KCoPO4·H2O in Pc | r²SCAN+U | maximum atomic magnetic moment μ_max: 2.61 Bohr magnetons | net magnetization: 0.00 T | energy of the lowest non-ferromagnetic order relative to the ferromagnetic state: -3 meV per magnetic atom
Cs2BaEuCl6 in Cmc2_1 | PBE | maximum atomic magnetic moment μ_max: 6.82 Bohr magnetons | net magnetization: 0.20 T | energy of the lowest non-ferromagnetic order relative to the ferromagnetic state: 0.0 meV per magnetic atom
OsO2 in P2_1/c | r²SCAN | maximum atomic magnetic moment μ_max: 0.32 Bohr magnetons | net magnetization: 0.00 T | absolute spin polarisation at the Fermi level: 0.0 % | energy of the lowest non-ferromagnetic order relative to the ferromagnetic state: -13.9 meV per magnetic atom
KOs(PO4)2 in C2/m | HSE06 | maximum atomic magnetic moment μ_max: 1.37 Bohr magnetons | net magnetization: 0.00 T | energy of the lowest non-ferromagnetic order relative to the ferromagnetic state: -43 meV per magnetic atom
KZnCrO3 in R3m | r²SCAN (remark: the magnetic order is undecided) | maximum atomic magnetic moment μ_max: 2.50 Bohr magnetons | net magnetization: 0.00 T | energy of the lowest non-ferromagnetic order relative to the ferromagnetic state: 0.0 meV per magnetic atom
Sr4Fe4O11 in I4/mmm | r²SCAN+U | maximum atomic magnetic moment μ_max: 3.83 Bohr magnetons | net magnetization: 0.00 T | energy of the lowest non-ferromagnetic order relative to the ferromagnetic state: -125 meV per magnetic atom [measured: Sr4Fe4O11 (Cmmm): ordered moment = 3.55 μB (for Fe, the largest, as the other Fe site stays paramagnetic)]
KTiSe2 in R-3m | PBE | maximum atomic magnetic moment μ_max: 0.81 Bohr magnetons | net magnetization: 0.00 T | absolute spin polarisation at the Fermi level: 0.0 % | energy of the lowest non-ferromagnetic order relative to the ferromagnetic state: -1 meV per magnetic atom
U2TiO6 in Ccce | r²SCAN (remark: the magnetic order is undecided) | maximum atomic magnetic moment μ_max: 1.67 Bohr magnetons | net magnetization: 0.41 T | energy of the lowest non-ferromagnetic order relative to the ferromagnetic state: 0.0 meV per magnetic atom
Eu3Y4Rh4Te5 in R-3m | PBE | maximum atomic magnetic moment μ_max: 6.82 Bohr magnetons | net magnetization: 0.18 T | absolute spin polarisation at the Fermi level: 1 %
Ca6OsGa2 in Immm | r²SCAN | maximum atomic magnetic moment μ_max: 0.14 Bohr magnetons | net magnetization: 0.05 T | absolute spin polarisation at the Fermi level: 23 % | energy of the lowest non-ferromagnetic order relative to the ferromagnetic state: 60.1 meV per magnetic atom
Tl3CuBrCl4 in C2/c | r²SCAN+rVV10 (remark: the magnetic order is undecided) | maximum atomic magnetic moment μ_max: 0.51 Bohr magnetons | net magnetization: 0.05 T | energy of the lowest non-ferromagnetic order relative to the ferromagnetic state: 0.5 meV per magnetic atom
U3BC3 in P4/nmm | PBE | maximum atomic magnetic moment μ_max: 0.59 Bohr magnetons | net magnetization: 0.20 T | absolute spin polarisation at the Fermi level: 15 % | energy of the lowest non-ferromagnetic order relative to the ferromagnetic state: 1 meV per magnetic atom
ZrFe4Al8 in I4/mmm | r²SCAN | maximum atomic magnetic moment μ_max: 1.90 Bohr magnetons | net magnetization: 0.41 T | absolute spin polarisation at the Fermi level: 8 % | energy of the lowest non-ferromagnetic order relative to the ferromagnetic state: 13 meV per magnetic atom
CrOBr in Pmmn | r²SCAN+rVV10 (remark: the magnetic order is undecided) | maximum atomic magnetic moment μ_max: 2.44 Bohr magnetons | net magnetization: 0.67 T | energy of the lowest non-ferromagnetic order relative to the ferromagnetic state: 0.2 meV per magnetic atom
VMoCl6 in Fdd2 | r²SCAN+U+rVV10 | maximum atomic magnetic moment μ_max: 2.15 Bohr magnetons | net magnetization: 0.31 T | energy of the lowest non-ferromagnetic order relative to the ferromagnetic state: 0.8 meV per magnetic atom
CoVO3 in P-1 | r²SCAN+U | maximum atomic magnetic moment μ_max: 2.53 Bohr magnetons | net magnetization: 0.00 T | energy of the lowest non-ferromagnetic order relative to the ferromagnetic state: -24 meV per magnetic atom
rocksalt EuS in Fm-3m | r²SCAN+D3 | maximum atomic magnetic moment μ_max: 6.78 Bohr magnetons | net magnetization: 1.64 T | absolute spin polarisation at the Fermi level: 83 % | energy of the lowest non-ferromagnetic order relative to the ferromagnetic state: 27 meV per magnetic atom [measured: saturation magnetisation = 1.488 T (low temperature, T to 0 K)]
CoRh2Ir2 in P4/nmm | r²SCAN | maximum atomic magnetic moment μ_max: 2.08 Bohr magnetons | net magnetization: 0.00 T | absolute spin polarisation at the Fermi level: 0.0 % | energy of the lowest non-ferromagnetic order relative to the ferromagnetic state: -39 meV per magnetic atom
TlCuMnS2 in I-4m2 | r²SCAN | maximum atomic magnetic moment μ_max: 3.92 Bohr magnetons | net magnetization: 0.00 T | energy of the lowest non-ferromagnetic order relative to the ferromagnetic state: -177 meV per magnetic atom
Cs4Cu3F8 in I4/mmm | PBE | maximum atomic magnetic moment μ_max: 0.61 Bohr magnetons | net magnetization: 0.00 T | energy of the lowest non-ferromagnetic order relative to the ferromagnetic state: -1 meV per magnetic atom
Eu2TeI2 in P-3m1 | r²SCAN+rVV10 | maximum atomic magnetic moment μ_max: 6.91 Bohr magnetons | net magnetization: 0.82 T | energy of the lowest non-ferromagnetic order relative to the ferromagnetic state: 0.0 meV per magnetic atom
VF2 in P42/mnm | r²SCAN+U | maximum atomic magnetic moment μ_max: 2.28 Bohr magnetons | net magnetization: 0.00 T | energy of the lowest non-ferromagnetic order relative to the ferromagnetic state: -4.2 meV per magnetic atom
Gd6PdZn3 in Immm | r²SCAN | maximum atomic magnetic moment μ_max: 7.58 Bohr magnetons | net magnetization: 2.24 T | absolute spin polarisation at the Fermi level: 17 % | energy of the lowest non-ferromagnetic order relative to the ferromagnetic state: 18 meV per magnetic atom
MgMn4Se5 in P6_3/mmc | r²SCAN+rVV10 | maximum atomic magnetic moment μ_max: 4.37 Bohr magnetons | net magnetization: 0.00 T | energy of the lowest non-ferromagnetic order relative to the ferromagnetic state: -144 meV per magnetic atom
RbCuHgF6 in Cccm | r²SCAN | maximum atomic magnetic moment μ_max: 1.13 Bohr magnetons | net magnetization: 0.00 T | energy of the lowest non-ferromagnetic order relative to the ferromagnetic state: -80 meV per magnetic atom
GdPd6Ag in P4/mmm | r²SCAN (remark: the magnetic order is undecided) | maximum atomic magnetic moment μ_max: 7.00 Bohr magnetons | net magnetization: 0.62 T | absolute spin polarisation at the Fermi level: 8 % | energy of the lowest non-ferromagnetic order relative to the ferromagnetic state: 2 meV per magnetic atom
GdRh5H3 in P-6m2 | r²SCAN | maximum atomic magnetic moment μ_max: 6.94 Bohr magnetons | net magnetization: 0.00 T | absolute spin polarisation at the Fermi level: 0.0 % | energy of the lowest non-ferromagnetic order relative to the ferromagnetic state: -2 meV per magnetic atom
Ba2TiVO6 in Fm-3m | r²SCAN | maximum atomic magnetic moment μ_max: 0.77 Bohr magnetons | net magnetization: 0.09 T | absolute spin polarisation at the Fermi level: 100 % | energy of the lowest non-ferromagnetic order relative to the ferromagnetic state: 42 meV per magnetic atom
Co2BeSi in P2_1 | r²SCAN (remark: the magnetic order is undecided) | maximum atomic magnetic moment μ_max: 0.80 Bohr magnetons | net magnetization: 0.29 T | absolute spin polarisation at the Fermi level: 13 % | energy of the lowest non-ferromagnetic order relative to the ferromagnetic state: 4 meV per magnetic atom
KFeF4 in Cmcm | r²SCAN+rVV10 | maximum atomic magnetic moment μ_max: 3.94 Bohr magnetons | net magnetization: 0.00 T | energy of the lowest non-ferromagnetic order relative to the ferromagnetic state: -132 meV per magnetic atom
CsMoCl4 in C2/m | r²SCAN+U+rVV10 | maximum atomic magnetic moment μ_max: 2.02 Bohr magnetons | net magnetization: 0.00 T | energy of the lowest non-ferromagnetic order relative to the ferromagnetic state: -20 meV per magnetic atom
Cs2CrBr4 in Cmce | PBE | maximum atomic magnetic moment μ_max: 3.53 Bohr magnetons | net magnetization: 0.17 T | energy of the lowest non-ferromagnetic order relative to the ferromagnetic state: 0.0 meV per magnetic atom